Calculated properties

formula & symmetry & case & functional & remark & V/N [Å³/atom] & expt. \\
\hline
Zn6Se5Te & #156 & - & DFT (PBEsol) & - & 23.3 & - \\
CdHg3Te4 & I-42m & at 1 GPa & hybrid DFT (HSE06) & - & 34.4 & - \\
CV2 & #164 & -1.2% [11-20] uniaxial strain & DFT (r2SCAN) & - & 10.7 & unstrained CV2 (Pbcn): volume = 10.99 Å³/atom (diffraction) \\
silicon(IV) selenide & #164 & - & HSE06+D3(BJ) & - & 20.1 & SiSe2 (Ibam): volume = 28.28 Å³/atom (diffraction) \\
ordered In0.5Al0.25Ga0.25P0.25As0.75 & #8 & - & MACE-MPA-0 (machine-learned potential) & - & 25.7 & - \\
NbPt & #51 & - & DFT (LDA) & - & 15.7 & - \\
NbWIr2 & Pmmm & - & SevenNet-0 (machine-learned potential) & - & 15.7 & - \\
NaCuHgSnSSe3 & P1 & - & hybrid DFT (HSE06) & - & 26.7 & - \\
YTiN & #129 & - & DFT (r2SCAN) & - & 16.1 & - \\
Ga5AlP4As2 & #156 & -1% [11-20] uniaxial strain & DFT (r2SCAN) & - & 21.3 & - \\
LaMoN3 & #26 & -1.6% [010] uniaxial strain & DFT (r2SCAN) & - & 13.2 & - \\
Zr4BN3 & #221 & - & hybrid DFT (HSE06) & - & 12.4 & - \\
CsTlIn2I4 & #10 & -1% [010] uniaxial strain & DFT (r2SCAN) & - & 46.8 & - \\
Ag5Sn & #5 & (100)-plane biaxial strain: -2% & hybrid DFT (HSE06) & - & 18.3 & - \\
VZn & P21/m & - & optPBE-vdW & - & 13.9 & - \\
Al4NP2Sb & #115 & (110)-plane biaxial strain: +0.8% & DFT (PBEsol) & - & 19.1 & - \\
PbSn4Te5 & #12 & - & PET-MAD-S 1.6 (machine-learned potential) & - & 33.1 & - \\
PdPtNi2GeSi & #99 & -1.6% [110] uniaxial strain & SG4 & - & 12.8 & - \\
full-Heusler ScCo2Sn & - & - & DFT (r2SCAN) & - & 14.7 & volume = 14.81 Å³/atom (diffraction) \\
RbCa2Cl5 & #71 & under 6 GPa & DFT (LDA) & - & 21.9 & - \\
LuTaS4 & #15 & +1% [001] uniaxial strain & hybrid DFT (HSE06) & - & 21.1 & - \\
Zr6WPt & #139 & under 4.5 GPa & EAM (force field) & doubtful: it relaxed to a cell whose proportions differ from the given one's by over 8% & 20.4 & - \\
PdSnSb2 & #65 & - & DFT (LDA) & - & 23.9 & - \\
Nb2Co & #140 & (110)-plane biaxial strain: +3% & AM05 & - & 15.5 & - \\
Ti2WSi2 & #127 & - & AM05 & - & 14.4 & - \\
Rh3P3I5F & P31m & - & r2SCAN+D3(BJ) & - & 24.3 & - \\
ordered SrPdMnSi0.5Ge1.5 & #5 & - & PET-OMat-S (machine-learned potential) & - & 18.8 & - \\
In2BP3 & #119 & (001)-plane biaxial strain: -1.5% & DFT (PBEsol) & - & 19.7 & - \\
Sr2TlInBrCl5 & #1 & - & DFT (PBEsol) & - & 33.4 & - \\
Cd6ZnS7 & #160 & - & hybrid DFT (HSE06) & - & 24.7 & - \\
NaCaAt3 & #194 & under 2 GPa & optB88-vdW & - & 42.3 & - \\
TaNbSiGe & Pmm2 & - & DFT (r2SCAN) & - & 16.4 & - \\